## AgAlSi2P4 (space group I-42m)
r²SCAN+rVV10 results
density: 3.37 g/cm³
cohesive energy: 4.10 eV/atom

## WRe2Ni2 (space group Cmcm)
r²SCAN+rVV10 results
mismatch between the filled Ni d states and palladium's: 0.35 eV

## rock-salt PbTe (space group Fm-3m)
r²SCAN+rVV10 results
volume: 34.2 Å³ per atom
experiment: volume = 33.36 Å³/atom (120 K, diffraction)

## KRuO3 (space group R-3), transition: Néel
r²SCAN linear response results
mean-field Néel temperature by linear response: 984 K
Curie-Weiss temperature by linear response: -966 K
magnon bandwidth by linear response: 218 meV
magnon speed by linear response: 78.5 km/s

## ThNiSi (space group I41md)
r2SCAN results
formation energy: -0.83 eV per atom

## Ag2PbWO6 (space group R3)
r2SCAN results
magnetic moment: 0.00 μB per atom

## SeBr2 (space group Pnn2)
r²SCAN+D4 results
volume: 31.2 Å³ per atom

## pseudo-orthorhombic CaAl2Si2O8
r2SCAN results
electronic permittivity by r2SCAN: 2.54

## KZnSeF (space group P4/nmm)
r²SCAN+rVV10 results
formation energy: -1.62 eV per atom

## Pb3(PF6)F5 (space group P1)
LDA results
theoretical least direct gap: 4.98 eV

## double perovskite Cs2NaLaCl6
DD-r²SCANH with spin-orbit coupling results
excess of the least direct gap over the band gap by DD-r2SCANH: 0.00 eV

## Li2(OH)2·H2O (space group Ama2)
r²SCAN+rVV10 results
density: 1.71 g/cm³
energy above competing phases: 50 meV/atom
cohesive energy: 3.78 eV/atom